According to PBE0, BeZn3Te4 (space group R3m) has a calculated E<sub>g</sub> (direct) of 3.233 eV. At the hybrid DFT (HSE06) level, cubic strontium zirconate shows a calculated E<sub>g</sub> (direct) of 5.299 eV. At the GW (G₀W₀@PBEsol) level, cubic hafnium oxide (space group No. 225) shows a calculated E<sub>g</sub> (direct) of 5.363 eV. When HfO2 (phase not stated) is measured, the smallest direct gap is 5.9 eV. According to HSE06@PBE, In<sub>3</sub>BiO<sub>6</sub> (space group No. 146) has a calculated E<sub>g</sub> (direct) of 3.394 eV. At the DFT-LDA level, cristobalite-like germanium diselenide (space group No. 122) (-1.6% [100] uniaxial strain) shows a calculated E<sub>g</sub> (direct) of 1.503 eV. Experiment gives unstrained GeSe2 (P21/c) a band gap of 2.5 eV (crystalline). According to BLYP, Hf<sub>3</sub>GeO<sub>8</sub> (space group No. 25) has a calculated E<sub>g</sub> (direct) of 2.083 eV. According to DFT (r2SCAN), SnAl2HfO6 (space group P4/mmm) has a calculated E<sub>g</sub> (direct) of 2.550 eV. At the optB88-vdW level, Al<sub>2</sub>GaInO<sub>6</sub> (space group No. 146) (+1.5% [11-20] uniaxial strain) shows a calculated E<sub>g</sub> (direct) of 2.840 eV. According to PBE+D3, AgO4I (space group I-42m) (+2.4% biaxial strain in the (001) plane) (remark: doubtful: the gap is so narrow that the bands may be crossed or inverted) has a calculated E<sub>g</sub> (direct) of 0.605 eV. According to rev-vdW-DF2, MoWTe<sub>4</sub> (space group No. 8) (+2% equibiaxial strain in (100)) has a calculated E<sub>g</sub> (direct) of 0.905 eV. According to HSEsol, MgPbSSe (space group No. 156) has a calculated E<sub>g</sub> (direct) of 2.315 eV. According to GW (G₀W₀@PBEsol), SiGe (space group No. 40) has a calculated E<sub>g</sub> (direct) of 0.897 eV. At the GW (G₀W₀@PBE) level, barium titanate (space group No. 221) (lattice fixed to that of SrTiO<sub>3</sub>) (remark: doubtful: the step to a band edge, which was taken from another method's bands, may not hold here) shows a calculated E<sub>g</sub> (direct) of 3.262 eV. Experiment gives unstrained BaTiO3 (Pm-3m) a band gap of 3.41 eV (thermal gap from high-temperature equilibrium conductivity (above 600 C), conductivity minimum vs PO2). According to DFT (PBE), SnTiBa<sub>2</sub>O<sub>6</sub> (space group No. 225) has a calculated E<sub>g</sub> (direct) of 2.770 eV. According to HSE06@PBE, MgTaNbO6 (space group P-421m) (-2.4% uniaxial strain along [001], other dimensions held) has a calculated E<sub>g</sub> (direct) of 4.429 eV. At the HSE06@PBE level, perovskite magnesium metagermanate (+0.5% equibiaxial strain in (001)) shows a calculated E<sub>g</sub> (direct) of 4.606 eV. In experiments on unstrained MgGeO3 (Pbca), the optical gap is 5.68 eV (polycrystal, 295 K, diffuse reflectance).